With DFT-PBE, we obtain for Ba2ZrSnO6 in P4/mmm a calculated widest gap near the Fermi level of 2.072 eV and a calculated gap between filled and empty levels of 2.072 eV. Experiment gives BaZr0.5Sn0.5O3 (alloy, Pm-3m) a band gap of 4.2 eV (UV-vis diffuse reflectance at room temperature).
Calculations on the point defect Se_{Te}[0] (5-fold site) in Y4SeSTe4 in Imm2 (calculated in a cell of 30 atoms) with r2SCAN+D3(BJ) yield a calculated widest gap near the Fermi level of 1.018 eV and a calculated gap between filled and empty levels of 1.018 eV.
Calculations on the point defect Sb_{Se} (site 4 of 5) in W4Se5Te3 in Cm (1 out of 10) with PBE+D3(BJ) yield a calculated widest gap near the Fermi level of 0.545 eV and a calculated gap between filled and empty levels of 0.000 eV.
Calculations on a neutral Si-on-Ge antisite (site 8 of 8) in SiGe in Pm (32-atom cell) with PBE0 yield a calculated widest gap near the Fermi level of 1.683 eV and a calculated gap between filled and empty levels of 1.683 eV. Measurements on Si0.5Ge0.5 (alloy, amorphous) find an optical gap of 1.43 eV (film, hydrogenated a-Si,Ge:H, about 50 at.% Ge, magnetron sputtered, Tauc plot).
Calculations on C substituting for Ge (site 2 of 2) in GeSi6 in Cm (1 in 6) with HSE06@PBE (remark: doubtful: the k-points may have missed a band edge, or a crossing of bands) yield a calculated widest gap near the Fermi level of 1.135 eV and a calculated gap between filled and empty levels of 1.135 eV.
Calculations on the point defect C_{N} (site 1 of 2) in beta-Si3N4 in P6_3/m (6.25% C-doped) with PBE+D3(BJ) yield a calculated widest gap near the Fermi level of 2.417 eV and a calculated gap between filled and empty levels of 0.589 eV. When undoped Si3N4 (amorphous) is measured, the band gap is 5.0 eV (stoichiometric).
Calculations on the point defect F_{O} (site 1 of 3) in MgSc2GeO6 in P2_1/c (1 out of 24) with hybrid DFT (HSE06) yield a calculated widest gap near the Fermi level of 3.921 eV, a calculated gap between filled and empty levels of 1.637 eV, a net spin moment of the cell of 1 μB and a largest spin moment on one atom of 0.131 μB.
Calculations on wurtzite AlAs with PBE0 yield a calculated widest gap near the Fermi level of 3.208 eV and a calculated gap between filled and empty levels of 3.208 eV. Measurements on AlAs (zinc blende, F-43m) find a band gap of 2.1 eV (photoresponse of surface barrier contact).
Calculations on Cd2SeTe in P2 with r2SCAN+D3(BJ) yield a calculated widest gap near the Fermi level of 0.999 eV and a calculated gap between filled and empty levels of 0.999 eV.
Calculations on the point defect H_{i}[0] in Bi2VAsO8 in C2 (calculated in a cell of 24 atoms) with hybrid DFT (HSE06) (remark: doubtful) yield a calculated widest gap near the Fermi level of 2.604 eV.
With DFT (LDA), we obtain for the point defect Li_{i}[0] in Al2AsP in P-4m2 (calculated in a cell of 64 atoms) a calculated widest gap near the Fermi level of 1.077 eV and a calculated gap between filled and empty levels of 0.000 eV.
Calculations on the point defect v_{O}[0] (site 3 of 3) in Ruddlesden–Popper Ba3Zr2O7 (calculated in a cell of 24 atoms) with DFT-PBE yield a calculated widest gap near the Fermi level of 2.457 eV and a calculated gap between filled and empty levels of 0.000 eV.